PBEsol gives a film, in (112̄0) orientation, of AlBN₂ (approx. thickness: 8 Å, orientation: {110} (parent cubic basis), substitution: Sb for outermost Al) an electron affinity (EA) of 2.66 eV.

PBEsol predicts that the (11-20) surface of wurtzite CdS (P63mc) (8.3 Å film) has a VBM depth below vacuum of 6.13 eV. In experiments on CdS (P63mc), the ionisation energy is 7.26 eV (photoemission).

PBE+D4 gives a neutral tellurium vacancy (site 3 of 3) in orthorhombic Cd₈SSeTe₆ (#25) (32 atoms per supercell, pure elements as reference) (remark: doubtful: it includes the strain energy of another functional's geometry) a formation energy E_f of 2.53 eV.

PET-MAD-S 1.6 (machine-learned potential) gives triclinic AlIn₅N₂As₃Sb (#1) an isotropic shear modulus μ (Hill approximation) of 31.04 GPa, an aggregate Young's modulus Y (VRH) of 81.24 GPa, a highest zone-center phonon frequency of the computed cell of 655.2 cm^-1, a Poisson's ratio (Voigt–Reuss–Hill average) of 0.309, a vL (polycrystal) of 4.400 km s⁻¹ and a transverse elastic wave velocity in the polycrystal of 2.314 km s⁻¹.

PBEsol gives orthorhombic MnW₃Co₂Ni₂ (#42) (remark: doubtful: it includes the strain energy of another functional's geometry) an excess enthalpy over a mechanical mixture of Pmmm Mn₂CoNi and Pmmm W₂CoNi of -15.89 meV/atom.

r2SCAN+rVV10 predicts that orthorhombic VMo₂NbO₈ (#47) (remark: doubtful) has an electronic DOS in a window of about ±0.4 eV centered on the Fermi energy of 0.563 states/eV per atom.

LDA gives the (10-10) surface of LiCl (P63mc) (6.8 Å film) an electron affinity (EA) of 2.15 eV.

LDA predicts that a neutral sulfur vacancy (next to 4 Zn) in trigonal MgZn₂S₃ (#156) (24 atoms per supercell, pure elements as reference) has a formation energy E_f of 4.13 eV.

PBE+D3(BJ) gives a neutral selenium vacancy (site 1 of 2) in trigonal W₂MoS₄Se₂ (#156) (36-atom supercell) a mean radial shift ⟨Δr⟩ of the defect's first neighbours (negative if inward) of -0.082 Å and a maximum displacement of a host atom from its unrelaxed position of 0.087 Å.

PBEsol predicts that Sn2GeSi5 (Pmm2) has a unit-cell parameter a of 4.035 Å, a lattice constant b of 8.115 Å and a c-axis length of 5.745 Å.

WC gives the (010) surface of TiMo (Cmmm) (13.9 Å film) an electronic DOS in a window of about ±0.2 eV centered on the Fermi energy of 1.161 states/eV per atom.

PBEsol predicts that a neutral magnesium interstitial in trigonal magnesium plumbide (#164) (27-atom supercell) has an electronic DOS in a window of about ±0.4 eV centered on the Fermi energy of 0.408 states/eV per atom.

PBEsol predicts that a (100)-oriented surface of white tin (tin) (film 17.5 angstroms in thickness) has an electronic DOS in a window of about ±0.2 eV centered on the Fermi energy of 0.530 states/eV per atom.

HSE06@PBE predicts that a 2D form of monoclinic AlNbAs₂Br₂ (#6) (thickness 1 layer) (remark: doubtful) has a VBM depth below vacuum of 5.52 eV.

MACE-MPA-0 (machine-learned potential) gives an orthorhombic ordered FeSe₀.₅Te₀.₅(100) slab (#59) (film 3.9 angstroms in thickness) an E_surf of 0.09 J/m^2.

PBEsol predicts that aluminum at the silicon position (next to 4 C) in tetragonal Si₂CGe (#115) (6.25% Al substitution) has an electronic DOS in a window of about ±0.4 eV centered on the Fermi energy of 0.138 states/eV per atom.